DFT (PBEsol) run on Ca3MgF8 in Cmmm, #65 finished: V/N = 13 Å³ per atom
DFT (PBE) run on alpha-Ti finished: V/N = 17 Å³ per atom; vs observed: volume 17.64 Å³/atom (diffraction)
GFN1-xTB (tight binding) run on Bi2Se in P-3m1, #164, ε_biax = +1% in the (10-10) plane (remark: doubtful: the cells may differ in a second way, such as a distortion that only some of them made, so their differences needn't come from the stated change) finished: energy relative to the unstrained structure = -21.19 meV atom⁻¹, mean in-plane stress (negative in compression) = 0.651 GPa
rev-vdW-DF2 run on GeSiC2 in P-6m2, #187 finished: a-axis lattice constant = 3.167 Å, length of lattice vector c = 7.081 Å, calculated density = 3.368 g/cm³, ⟨dNN⟩ = 1.829 Å